Computed values

monoclinic Cd1 Ge2 O4 Sn1 [Cm]; HSE06@PBE; theoretical energy band gap: 1.82 eV
tetragonal CaPd2As2 (calcium palladium arsenide) [I4/mmm], -3% biaxial strain in the (001) plane; rSCAN; theoretical energy band gap: 0.00 eV [observed: unstrained CaPd2As2 (I4/mmm): band gap 0 eV (a metal, no gap)]
purple plague (AuAl2) [Fm-3m], at 16 GPa; LDA; theoretical energy band gap: 0.00 eV [observed: AuAl2 (Fm-3m) at ambient pressure: band gap 0 eV (a metal, no gap)]
hexagonal ScAuGe (scandium gold germanide) [P63mc], at 15 GPa; TPSS; theoretical energy band gap: 0.00 eV